Calculated properties

Ga7AlN8 in R3m was studied in DFT (PBEsol), where its V/N equals 11.3 Å3/atom.
Within CHGNet 0.3.0 (machine-learned potential), Al1 In2 N3 in P$\bar{3}$m1 is found to have a V/N of 11.5 Å3/atom.
cubic magnesium fluorozirconate was studied in PET-MAD-S 1.6+D3(BJ) (machine-learned potential), where its V/N equals 15.8 Å3/atom.
NbNiB4 in Cmmm was studied in DFT (PBEsol), where its V/N equals 8.3 Å3/atom.
Within TM, Cr3Si-type Nb$_{3}$Rh is found to have a V/N of 16.9 Å3/atom. Experiment gives it a volume of 16.73 Å³/atom (diffraction).
Within DFT (r2SCAN), Hf1 La1 Rh2 in P4/mmm is found to have a V/N of 19.8 Å3/atom.
Cd3 Li1 O4 Tl1 in Cm was studied in MACE-MPA-0 (machine-learned potential), where its V/N equals 16.0 Å3/atom.
Ba1 O8 P2 Si1 in C2/m (-1% uniaxial strain along [010]) was studied in DFT (PBEsol), where its V/N equals 12.4 Å3/atom.
Ti4Al3 in P6/mmm was studied in SCAN, where its V/N equals 16.1 Å3/atom.
Within DFT (r2SCAN), Ag1 Mg2 Zr2 in I4/mmm is found to have a V/N of 21.1 Å3/atom.
Within DFT (PBEsol), Cu2 Hf1 S3 in C2/m is found to have a V/N of 17.8 Å3/atom.
Within MACE-MPA-0 (machine-learned potential), Ni5 Ti1 in Cmmm (-3% uniaxial strain along [001]) is found to have a V/N of 11.4 Å3/atom.
Y4Rh3Pd in P4/mmm was studied in r2SCAN+SOC, where its V/N equals 20.3 Å3/atom.
LuTaN2O in Pmc21 was studied in hybrid DFT (HSE06), where its V/N equals 12.4 Å3/atom.
C4 Hf1 Nb1 Ti2 in P2/m was studied in optB86b-vdW, where its V/N equals 11.0 Å3/atom.
Within HSE06+D3(BJ), gold(II) fluoride in Cmce (-2% uniaxial strain along [001]) is found to have a V/N of 16.0 Å3/atom.
Al6As5Sb in C222 was studied in GFN1-xTB (tight binding), where its V/N equals 22.3 Å3/atom.
Within PET-MAD-S 1.6 (machine-learned potential), Si7 Sn1 in P$\bar{4}$m2 (-0.5% biaxial strain in the (001) plane) is found to have a V/N of 21.6 Å3/atom.
Within LC-ωPBE, Be4 K1 Li2 Na1 P4 in C2/m is found to have a V/N of 16.1 Å3/atom.
Within r2SCAN+rVV10, Te4 Ti3 in R$\bar{3}$m is found to have a V/N of 26.3 Å3/atom.
Within TM, As1 Bi2 S1 Se1 in C2/m is found to have a V/N of 26.2 Å3/atom.
Within hybrid DFT (HSE06), Be1 Mg3 Te4 in P$\bar{4}$3m is found to have a V/N of 30.6 Å3/atom.
Within DFT (r2SCAN), Ba2CaWO6 in Fm-3m is found to have a V/N of 14.8 Å3/atom. In the lab, Ba2CaWO6 (I4/m) shows a volume of 14.76 Å³/atom (diffraction).
Within PET-OMat-S (machine-learned potential), In4AlPAs4 in R3m (-2% uniaxial strain along [11-20]) is found to have a V/N of 27.4 Å3/atom.
Cd1 Mg1 S4 Zn2 in Amm2 was studied in MACE-MPA-0+D3(BJ) (machine-learned potential), where its V/N equals 21.5 Å3/atom.
Cu1 O2 Se1 Sr2 in P4/mmm was studied in DFT (r2SCAN), where its V/N equals 17.7 Å3/atom.
Within DFT (PBEsol), Ca1 P1 Pd2 Si1 in I4mm is found to have a V/N of 16.6 Å3/atom.
Within DFT (PBEsol), As3 Sc6 Se2 Te1 in C2/m is found to have a V/N of 20.6 Å3/atom.
Within MACE-MPA-0 (machine-learned potential), Mg7 S2 Se3 Te2 in R3m (+1% biaxial strain in the (0001) plane) is found to have a V/N of 28.3 Å3/atom.
Within hybrid DFT (HSE06), MnWF6 in R-3 is found to have a V/N of 16.0 Å3/atom.
Within DFT (PBEsol), Nd1 O1 Sb1 Ta1 in P4/nmm is found to have a V/N of 19.5 Å3/atom.
Within hybrid DFT (HSE06), As2 Na1 Rb1 Zn2 in P$\bar{3}$m1 is found to have a V/N of 25.3 Å3/atom.